DFT results

| compound | space group | case | observed | method | mean atomic volume [Å3/atom] |
|---|---|---|---|---|---|
| Rh₅CuAl₆ | Cmmm, orthorhombic | - | - | HSE | 13.1 |
| MnAu₂ | C2/m, monoclinic | - | - | optPBE-vdW | 17.2 |
| B-type scandium oxide | C2/m, monoclinic | at 6 GPa | Sc2O3 (Ia-3) at ambient pressure: volume 11.92 Å³/atom (diffraction) | PET-OMat-S (machine-learned potential) | 11.0 |
| Ba₃Nb₂SnO₉ | P3̄m1, trigonal | - | - | r²SCAN | 14.0 |
| C₆H₁₀O₃ | P3₂, trigonal | at 2 GPa | C6H10O3 (P32) at ambient pressure: volume 8.81 Å³/atom (180 K, diffraction) | r2SCAN+D3(BJ) | 7.5 |
| Cd₂SnSe₃S | Cm, monoclinic | - | - | r²SCAN | 29.2 |
| Ba₃GeO₅ | P4̄3m, cubic | - | - | MS2 | 19.3 |
| HfPt2S2Se4 | P-3m1 | - | - | rev-vdW-DF2 | 21.7 |